Calculated properties

- TaIrRhIn (I-4m2): HSE06 N(E) within ~0.2 eV of E_F 0.083 states/eV per atom
- SrLa₃Zn₂ (#123): PBEsol elastic modulus C33 40.02 GPa, elastic modulus C44 21.79 GPa, Drude plasma energy ħω_p averaged over directions 3.034 eV, intraband plasma energy for polarisation parallel to the basal plane 3.342 eV, bulk resistivity × MFP, directional mean 15.21 10⁻¹⁶ Ω m², (ρλ)_ab 13.36 10⁻¹⁶ Ω m²
- AgAlSn (#216): optPBE-vdW calculated band-gap energy 0.00 eV
- Ni₂Al (#36), under 5 GPa: EAM (force field) volume 11.3 Å³ per atom
- NbMoN₂ (#58): OFR2 (remark: doubtful: it includes the strain energy of another functional's geometry) formation enthalpy -0.95 eV/atom
- ordered Ba₀.₅Sr₀.₂₅Ca₀.₂₅O (#10), +5.4% [100]/[010] shear strain: r²SCAN+D3(BJ) frequency of the lowest Γ-point optical mode (negative values denote imaginary frequencies) 48.73 1/cm, one-third of the trace of the high-frequency dielectric tensor 3.800, directionally averaged long-wavelength refractive index 1.949
- ordered MgSe₀.₅Te₀.₅ (#122): PET-OMAD-S (machine-learned potential) volume 29.5 Å³ per atom
- LiAlSnS4 (I-4): SevenNet-l3i5 (machine-learned potential) formation enthalpy -0.88 eV/atom
- AuIn₂Sn₂Sb (#166): optPBE-vdW formation enthalpy -0.03 eV/atom
- TiFeNiAl (F-43m), +3% biaxial strain in the (001) plane: HSE06 (remark: doubtful) magnetic moment per atom 0.25 μB/atom
- TiZrVSe₆ (#146): LDA N(E) within ~0.2 eV of E_F 0.566 states/eV per atom, near-E_F spin polarization 67.39 %, max. atomic spin moment m_s 1.028 μ_B
- K₅AuI₃Br (#8): PET-OMAD-S (machine-learned potential) bulk modulus 12 GPa
- Co₃Al (#225): optPBE-vdW calculated band-gap energy 0.00 eV
- HfNb₂Au₉ (#164), with the lattice vectors of Nb₂VAu₉: rVV10 calculated band-gap energy 0.00 eV
- Rh₄Cu (#87): HSE06 formation enthalpy 0.04 eV/atom
- B₃P₂Sb (#115): HSE06 crystallographic density D_x 4.429 g/cm3, average nearest-neighbour interatomic distance 2.044 Å, lattice constant a 3.360 Å, unit cell dimension c 14.36 Å, average B-site bond length (4 nearest neighbors) 2.066 Å
- ordered Ba₀.₅Sr₀.₅O₂ (#65), -0.5% (100) biaxial strain: BEEF-vdW E_strain 0.463 meV/atom, mean biaxial stress (tension positive) -0.656 GPa
- SiC (#8), under 3 GPa: PBEsol volume 10.3 Å³ per atom [experiment: SiC (27-layer polytype, R3m) at ambient pressure: volume 10.34 Å³/atom (diffraction)]
- MgPtPd2 (P4/mmm), -1% biaxial strain in the (001) plane: vdW-DF-cx volume 15.0 Å³ per atom
- hexagonal Ni₃In, (11-20) in-plane biaxial strain of +4.5%, no out-of-plane cell relaxation: PET-OMat-S (machine-learned potential) (remark: without LO-TO splitting) top zone-centre optical mode 222 1/cm
- CsAlC₂O₆ (#148): PBEsol calculated direct band gap 4.788 eV
- WMoSn (#139), +0.5% (001) biaxial strain: rev-vdW-DF2 calculated band-gap energy 0.00 eV
- Cu₂NiPt (#123), with the lattice vectors of Cu₂NiCo: HSE06 (remark: doubtful) frequency of the lowest Γ-point optical mode (negative values denote imaginary frequencies) 104.6 1/cm
- FePt₂Zn (#123): SOGGA frequency of the lowest Γ-point optical mode (negative values denote imaginary frequencies) 85.97 1/cm